Computed values

Experiment gives CoBiO3 (tetragonal perovskite, P4mm) an ordered moment of 3.24 μB (for Co, 5 K, neutron powder diffraction). When CoBiO3 (Pm-3m) is calculated with AM05, the average DOS within approximately ±0.2 eV of the Fermi level is 0.784 states/eV per atom, the spin polarization near the Fermi level is -78.58 % and the largest atomic spin magnetic moment is 1.310 Bohr magnetons.

We ran vdW-DF-cx on Hf3Se4Te2 (C2/m) and found that its average DOS within approximately ±0.2 eV of the Fermi level is 0.089 states/eV per atom.

We ran DFT-LDA on Mg5Au3 (Cmmm) and found that its average DOS within approximately ±0.2 eV of the Fermi level is 0.287 states/eV per atom.

We ran r2SCAN+D3(BJ) on TiSnTaS6 (P3m1) (+0.5% axial strain in the [11-20] direction) and found that its average DOS within approximately ±0.2 eV of the Fermi level is 0.304 states/eV per atom, its strain energy is 0.234 meV atom⁻¹ and its longitudinal stress in uniaxial tension (+) or compression (−) is 0.715 GPa.

When AuBe5-type LuCu5 is calculated with hybrid DFT (HSE06), the average DOS within approximately ±0.2 eV of the Fermi level is 0.447 states/eV per atom.

We ran DFT (PBEsol) on Ru2NiAgAl6 (Amm2) and found that its formation energy is -0.47 eV per atom.

We ran PBE0-1/3 on Cd3ZnSSe3 (P3m1) and found that its calculated lowest direct bandgap is 2.797 eV.

We ran SCAN0 on YLuN2 (P-3m1) and found that its calculated band-gap energy is 1.91 eV.

We ran BLYP on TaMnIr2 (P4/mmm) (120° spiral magnetic order) (remark: doubtful) and found that its total magnetic moment per atom is 0.00 μB per atom.

When Na2InGaSe4 (I-4) is calculated with AM05, the calculated lowest direct bandgap is 1.635 eV.

We ran DFT (PBEsol) on Ge3SiC (Ima2) and found that its formation energy is 0.54 eV per atom.

We ran DSH on C5H10CdN4O4S2 (P2_12_12_1) (at 4 GPa) and found that its calculated lowest direct bandgap is 6.750 eV.

We ran DFT (r2SCAN) on Cu2PbSe2Te (Imm2) and found that its volume is 26.0 Å3/atom.

We ran PET-OMat-S (machine-learned potential) on CGe11Si2 (R3m) and found that its volume is 21.7 Å3/atom.

We ran revTPSS on Ge2TeS3 (C2) (-1% axial strain in the [010] direction) and found that its effective mass of electrons is 0.42 m_0.

We ran MACE-MPA-0 (machine-learned potential) on YNi4InAl2 (R-3m) and found that its elastic stiffness constant C44 is 31.97 GPa, its polycrystalline Poisson's ratio ν (Hill average) is 0.308, its polycrystalline longitudinal sound velocity is 4.542 km s⁻¹, its polycrystalline shear wave velocity is 2.391 km s⁻¹ and its Debye characteristic temperature from elastic data is 316.3 K.

We ran OFR2 on Ni3In2Bi (P6/mmm) and found that its volume is 17.4 Å3/atom.

We ran WC on Cs2TaOCl5 (I4mm) and found that its hole eff. mass (directional harmonic avg.) is 2.217 m_0.

We ran PET-OMAD-S (machine-learned potential) on Ni5GaP (P4/mmm) ((100) plane strained biaxially by +2%) and found that its volume is 11.4 Å3/atom.

We ran rev-vdW-DF2 on Sb6SeS5 (P1) (at 0.5 GPa) and found that its volume is 26.4 Å3/atom.

Experimentally, CdS (sphalerite, F-43m) has a band gap of 2.4 eV. When CdS (cadmium monosulfide) (P6_3mc) is calculated with DFT-LDA, the calculated lowest direct bandgap is 0.854 eV.

In experiments on ZrS3 (P21/m), the hole mass is 0.49 m_e (along a, nano-ARPES). When ZrS3 (zirconium trisulphide) (Cmcm) is calculated with GFN1-xTB (tight binding) (remark: doubtful: it relaxed to a cell whose proportions differ from the given one's by over 8%), the hole eff. mass (directional harmonic avg.) is 1.709 m_0.

We ran DFT (r2SCAN) on NaLiZnS2 (P3m1) (+1.5% biaxial (0001) strain at constant perpendicular cell length) and found that its effective mass of electrons is 0.23 m_0.

When Ti2Cr2CN3 (Cmm2) (+1% axial strain in the [001] direction) is calculated with DFT (r2SCAN), the maximum first-shell Cr–neighbour separation r_max is 2.171 Å and the average strain perpendicular to the loading direction is -0.170 %.